{"formula": "Mg2SiO4", "sg": "R-3", "xc": "HSE", "mean atomic volume [Å^3/atom]": 12.5, "experiment": "Mg2SiO4 (Pnma): volume 10.34 Å³/atom (diffraction)"}
{"formula": "RbPtSb", "sg": "P213", "xc": "r²SCAN", "B0 [GPa]": 48}
{"formula": "Y2C3O9", "sg": "No. 38", "xc": "r²SCAN", "calculated band gap Eg [eV]": 5.23}
{"formula": "InIrO4", "sg": "Cmmm", "xc": "r²SCAN", "magnetization M [μ_B/atom]": 0.00}
{"formula": "Ti10O13", "sg": "No. 12", "xc": "r2SCAN+U", "B0 [GPa]": 164}
{"formula": "AlGa4Be3Si3BN12", "sg": "No. 7", "xc": "HSE", "mean atomic volume [Å^3/atom]": 9.2}
{"formula": "IrBa2KO6", "sg": "No. 14", "xc": "r²SCAN", "B0 [GPa]": 74}
{"formula": "Hf2YN2", "sg": "No. 166", "xc": "r²SCAN", "300 K resistivity of 8-nm-wide square nanowires calculated with the r²SCAN functional [μΩ cm]": 59.6}